| compound | symmetry | case | functional | remark | computed energy band gap [eV] | experiment |
|---|---|---|---|---|---|---|
| K4Sn3Se8 | Ccce, no. 68 | - | DD-r²SCANH with spin-orbit coupling | - | 2.93 | - |
| Ca2BiVO6 | Cmc21 | - | an optimally tuned hybrid with spin-orbit coupling | - | 4.71 | - |
| BeGeAsP | Cc, no. 9 | - | DFT-r2SCAN | - | 0.97 | - |
| C2HN7O6 | P21/c | - | DFT-HSE06 | - | 4.81 | - |
| SrBi2Te4 | R-3m | - | r²SCANh | - | 1.46 | - |
| Na2TlGdCl6 | P21, no. 4 | - | DFT-HSE06 | - | 5.44 | - |
| Bi2Ti4O11 | C2/m, no. 12 | - | an optimally tuned hybrid with spin-orbit coupling | - | 3.52 | Bi2Ti4O11 (monoclinic, C2/c): optical gap = 3.24 eV (powder, UV-Vis diffuse reflectance) |
| K24Ag7BiF48 | P-1 | - | DFT-HSE06 | - | 1.87 | - |
| Mg2SnGeP4 | I-4, no. 82 | - | DFT-r2SCAN | - | 1.88 | - |
| Be35PdSe36 | Cm, no. 8 | - | DFT-HSE06 | - | 1.19 | - |
| SrMg2N2 | P-3m1, no. 164 | - | evGW0 | - | 3.47 | - |
| Mn2SiO4 | Pnma, no. 62 | - | DFT-HSE06 | - | 3.78 | - |
| InTaS2 | P-6m2 | - | HSE06 with spin-orbit coupling | - | 0.00 | - |
| Y27SiB53 | P-6m2 | - | DFT-r2SCAN | - | 0.00 | - |
| Sb3O4F | P21/c, no. 14 | - | DFT-HSE06 | - | 2.69 | - |
| ScSbO4 | Cmmm, no. 65 | - | DD-r²SCANH with spin-orbit coupling | - | 4.58 | - |
| η-AuSn4 | Ccce, no. 68 | - | DFT-HSE06 | - | 0.00 | - |
| Ca3SnSe4 | R-3m, no. 166 | - | G0W0 with spin-orbit coupling | - | 2.42 | - |
| kesterite Cu2ZnSnSe4 | I-4, no. 82 | - | r²SCAN+rVV10 | - | 0.07 | band gap = 1.0 eV |
| HfNbB4 | Immm, no. 71 | - | DFT-r2SCAN | - | 0.00 | - |
| stannite CuZn2InSe4 | - | - | r²SCANh | - | 1.38 | - |
| TbTeI | Pmmn, no. 59 | - | HSE06+D3 | 4f levels left out | 1.85 | - |
| CoIn24Si11S36 | P1, no. 1 | - | r²SCAN+rVV10 | - | 0.74 | - |
| Sc2TeSe2 | Immm, no. 71 | - | DFT-HSE06 | - | 1.37 | - |
| AgCr3O8 | C2/m, no. 12 | - | DFT-HSE06 | - | 2.86 | - |
| In5SnSb3Te | C2221, no. 20 | - | DFT-HSE06 | - | 0.36 | - |
| HgGa4As4S | Cm, no. 8 | - | DFT-HSE06 | - | 1.11 | - |
| HfSnO3 | R-3 | - | r²SCAN+rVV10 | - | 2.45 | - |
| CaAg2Zn9 | I41/amd | - | DFT-HSE06 | - | 0.00 | - |
| Zr8Pt24B | P4mm | no spin | DFT-r2SCAN | - | 0.00 | - |
| CaTiGeO5 | C2/c, no. 15 | - | DFT-HSE06 | - | 4.48 | - |
| Nb15PbB16 | Cmm2 | - | DFT-r2SCAN | - | 0.00 | - |